Computed values

B1WC run on NaN3 (R-3m) finished: theoretical widest gap near the Fermi level = 5.402 eV, theoretical gap between filled and empty levels = 5.402 eV
r²SCAN+rVV10 run on AsCa2K2P (P4mm, #99), Ge_As defect, 1 in 4 finished: theoretical widest gap near the Fermi level = 1.253 eV, theoretical gap between filled and empty levels = 0.000 eV
GW (G₀W₀@r²SCAN) run on Ga8S4Se3Te (Pm, #6), neutral V_Se defect (site 1 of 3), 32-atom cell finished: theoretical widest gap near the Fermi level = 0.977 eV, theoretical gap between filled and empty levels = 0.977 eV
hybrid DFT (HSE06) run on zinc indium selenide (P-42m, #111), Cl_Se defect, 1 in 16 finished: theoretical widest gap near the Fermi level = 1.596 eV, theoretical gap between filled and empty levels = 0.000 eV [lab value: undoped ZnIn2Se4 (phase not stated): band gap = 1.82 eV (one of three discrepant reported values)]
HSE06+D3(BJ) run on MoS2Se6W3 (Cm, #8), neutral S_W defect (next to 6 Se), 24-atom cell finished: theoretical widest gap near the Fermi level = 0.402 eV, theoretical gap between filled and empty levels = 0.000 eV
DFT-PBEsol run on AuCdRbS2 (Pcca, #54), neutral V_S defect, 40-atom cell finished: theoretical widest gap near the Fermi level = 1.927 eV, theoretical gap between filled and empty levels = 1.927 eV [lab value: undoped AuCdRbS2 (orthorhombic): band gap = 2.81 eV]
r²SCAN0 run on copper(I) tetrachloroaluminate (I-4, #82), Zn_Al defect, 1 in 5 finished: theoretical widest gap near the Fermi level = 4.423 eV, theoretical gap between filled and empty levels = 0.668 eV, net spin moment of the cell = 1 μB, largest spin moment on one atom = 0.208 μB [lab value: undoped CuAlCl4 (P-42c): optical gap = 4.3 eV (powder, diffuse reflectance edge)]
DD-RSH-CAM run on SrMoO4 (C2/c), Te substituting for Mo, 1 in 4 finished: theoretical widest gap near the Fermi level = 7.166 eV, theoretical gap between filled and empty levels = 7.166 eV
MGGAC run on H6IrMgNa (F-43m, #216) finished: theoretical widest gap near the Fermi level = 4.557 eV, theoretical gap between filled and empty levels = 4.557 eV
hybrid DFT (HSE06) run on Cd3MgS2Se2 (Amm2, #38), neutral V_S defect (next to 4 Cd), 32-atom cell finished: theoretical widest gap near the Fermi level = 2.210 eV, theoretical gap between filled and empty levels = 2.210 eV
B3LYP run on orthorhombic SiSe2 (Ibam), Sb substituting for Si, 1 in 16 (remark: doubtful) finished: theoretical widest gap near the Fermi level = 1.323 eV [lab value: undoped SiSe2 (phase not stated): band gap = 2.4 eV]
HISS run on AgCNO (P21/m, #11), Re_Ag defect, 1 in 8 finished: theoretical widest gap near the Fermi level = 2.344 eV, theoretical gap between filled and empty levels = 2.344 eV, net spin moment of the cell = 4 μB
DFT-PBEsol run on scheelite-type BaWO4 (I41/a), Ag substituting for W, 1 in 8 finished: theoretical widest gap near the Fermi level = 2.049 eV, theoretical gap between filled and empty levels = 0.000 eV
DFT-PBEsol run on Al2Ga3InN6 (C222, #21), Ge_Al defect, 1 in 4 finished: theoretical widest gap near the Fermi level = 1.428 eV, theoretical gap between filled and empty levels = 0.000 eV
hybrid DFT (HSE06) run on AlAs3In4P2 (P1, #1), neutral Al_As defect (next to 2 Al and 2 In), 30-atom cell (remark: doubtful) finished: theoretical widest gap near the Fermi level = 0.501 eV
DD-RSH-CAM run on CdSe3Te3Zn5 (Cm, #8) finished: theoretical widest gap near the Fermi level = 2.361 eV, theoretical gap between filled and empty levels = 2.361 eV
RS-DDH run on M-type lutetium tantalate (C2/c, #15), Pt_Ta defect, 1 in 4 finished: theoretical widest gap near the Fermi level = 1.869 eV, theoretical gap between filled and empty levels = 1.844 eV, net spin moment of the cell = 1 μB, largest spin moment on one atom = 0.417 μB
r²SCAN+SOC run on MgTl2SnTe4 (I-42m), Ga substituting for Sn, 1 in 4 finished: theoretical widest gap near the Fermi level = 0.718 eV, theoretical gap between filled and empty levels = 0.000 eV
r²SCANh run on Ga2GeO6Zn (P-3m1, #164) finished: theoretical widest gap near the Fermi level = 0.956 eV, theoretical gap between filled and empty levels = 0.956 eV
hybrid DFT (HSE06) run on Ag2AlBiS4 (Pmn21, #31), P_S defect (site 1 of 3), 6.25% P finished: theoretical widest gap near the Fermi level = 1.284 eV, theoretical gap between filled and empty levels = 0.447 eV, net spin moment of the cell = 1 μB, largest spin moment on one atom = 0.311 μB
TASK run on α-V2O5 (Pmmn), Ru substituting for V, 1 in 8 finished: theoretical widest gap near the Fermi level = 1.098 eV, theoretical gap between filled and empty levels = 0.611 eV [lab value: undoped V2O5 (Pmmn): band gap = 2.34 eV]
r²SCAN+D3(BJ)-ATM run on Bi2Se2ClI (P3m1) finished: theoretical widest gap near the Fermi level = 1.286 eV, theoretical gap between filled and empty levels = 1.286 eV
r²SCAN+D3(BJ) run on HfS3SeSn (P-1, #2) finished: theoretical widest gap near the Fermi level = 0.781 eV, theoretical gap between filled and empty levels = 0.781 eV
hybrid DFT (HSE06) run on double perovskite Ca2FeO6Sb, Co_Fe defect, 1 in 4 (remark: not the ground state) finished: theoretical widest gap near the Fermi level = 2.650 eV, theoretical gap between filled and empty levels = 2.650 eV, net spin moment of the cell = 19 μB, largest spin moment on one atom = 4.192 μB